1. rock-salt sodium fluoride [Fm-3m]: HSE06 hybrid DFT (remark: of the electrons alone, at long wavelengths) refractive index 1.33, double refraction 0.000 [expt.: refractive index = 1.33 (mean index)]
2. monoclinic Na6Si3OS8 [P2_1/c]: DFT (PBEsol) ΔEf -1.21 eV per atom
3. defect pyrochlore silver metaantimonate, at the r2SCAN geometry: DD-r2SCANH with spin-orbit coupling calculated E_gap 2.98 eV [expt.: optical gap = 2.3 eV (at room temperature, by spectroscopic ellipsometry, on a polished pressed pellet)]
4. orthorhombic lithium nickel phosphate [Pnma]: r2SCAN+D3 site-resolved spin magnetic moment of Ni 1.67 μ_B [expt.: ordered moment = 2.2 μB (for Ni, give or take 0.2, at 5 K, by neutron diffraction, on a single crystal)]